Simulation summary

Q: What does r2SCAN give for rhombohedral InAl$_{4}$P$_{5}$ (R3m) (using the InGa$_{4}$P$_{5}$ cell parameters)?
A: The computed minimum direct band gap is 2.508 eV.

Task: estimate the revTPSS result for chalcopyrite CuBSe2 (I-42d) (-4.5% biaxial strain in the (100) plane).
Answer: computed minimum direct band gap 1.141 eV

Task: estimate the LMBJ result for orthorhombic KLi$_{2}$Sb (Amm2) (remark: doubtful: the cell's symmetry or starting geometry may have kept it from a lower structure).
Answer: computed minimum direct band gap 1.786 eV

Q: What does optB86b-vdW give for monoclinic CaThBr$_{6}$ (C2/m)?
A: The computed minimum direct band gap is 3.769 eV.

Task: estimate the PBEsol result for PbTe (P63/mmc) (+2.4% biaxial strain in the (11-20) plane, other dimensions held) (remark: doubtful: the gap is so narrow that the bands may be crossed or inverted).
Answer: computed minimum direct band gap 0.197 eV
Experimentally, unstrained PbTe (rocksalt, Fm-3m) has a smallest direct gap of 0.32 eV (300 K).

Task: estimate the HSE06 result for BaSrCa2As2O (I4mm).
Answer: computed minimum direct band gap 1.425 eV

Q: What does HSE06@PBE give for NaCl-type NaBr (-1% uniaxial strain parallel to [110])?
A: The computed minimum direct band gap is 5.302 eV.
Experiment gives unstrained NaBr (Fm-3m) a band gap of 7.1 eV.

Task: estimate the HSE06 result for BaSnN2 (P4/nmm) (on the lattice of BaTiN2).
Answer: computed minimum direct band gap 1.235 eV

Task: estimate the HSE06+D3(BJ) result for rhombohedral YHgNS (R-3m).
Answer: computed minimum direct band gap 0.777 eV and hole conductivity effective mass (directional harmonic mean) 0.360 m0

Task: estimate the r2SCAN result for triclinic double perovskite Sr$_{2}$MgMoO$_{6}$.
Answer: computed minimum direct band gap 2.584 eV
As measured, it has an optical gap of 2.7 eV (at room temperature, from the onset of optical absorption).

Q: What does WC give for cubic CdHfF$_{6}$ (Fm-3m) (under 16 GPa pressure)?
A: The computed minimum direct band gap is 6.826 eV.

Q: What does HSE06 give for Zn2GeO4 (Imma) (on the lattice of Zn2ZrO4)?
A: The computed minimum direct band gap is 2.643 eV.
In experiments on unstrained Zn2GeO4 (R-3), the band gap is 4.9 eV (300 K).

Task: estimate the r2SCAN+rVV10 result for rhombohedral Sb$_{2}$Se$_{2}$Te (R-3m).
Answer: computed minimum direct band gap 0.551 eV

Task: estimate the HISS result for monoclinic Na$_{2}$YBiTe$_{3}$Se (Pm) (-1% equibiaxial strain in (010)).
Answer: computed minimum direct band gap 2.462 eV

Task: estimate the HSE06 result for rutile (TiO$_{2}$).
Answer: computed minimum direct band gap 3.440 eV
In the lab, it shows a smallest direct gap of 3.2 eV (rutile).

Task: estimate the HSE12 result for hexagonal Mg$_{2}$CaBN$_{3}$ (P6$_{3}$/mmc).
Answer: computed minimum direct band gap 2.310 eV

Task: estimate the HSE06 result for YGaSe2 (R-3m).
Answer: computed minimum direct band gap 2.030 eV

Task: estimate the r2SCAN result for orthorhombic Au$_{3}$NbSe$_{2}$Te$_{2}$ (Cmm2).
Answer: computed minimum direct band gap 1.415 eV

Task: estimate the HSEsol result for tetragonal CdIn$_{2}$SiN$_{4}$ (I-42m).
Answer: computed minimum direct band gap 2.083 eV

Q: What does PBEsol give for cubic Rb$_{2}$HfBr$_{6}$ (Fm-3m)?
A: The computed minimum direct band gap is 3.076 eV.

Q: What does HISS+SOC give for trigonal CdSn$_{2}$Se$_{2}$Te (P3m1) (+3% equibiaxial strain in (0001))?
A: The computed minimum direct band gap is 0.524 eV, the ΔE vs. the undeformed cell is 12.80 meV atom⁻¹ and the average in-plane stress (tensile positive) is 2.360 GPa.

Task: estimate the BEEF-vdW result for orthorhombic CdPt$_{3}$O$_{6}$ (Cmmm).
Answer: computed minimum direct band gap 0.261 eV

Q: What does GW (G₀W₀@r2SCAN) give for LiIO3 (Pmn21)?
A: The computed minimum direct band gap is 4.768 eV and the median energy of optical transitions is 8.673 eV.

Q: What does HSE03 give for SbSeCl (C2/m)?
A: The computed minimum direct band gap is 1.899 eV.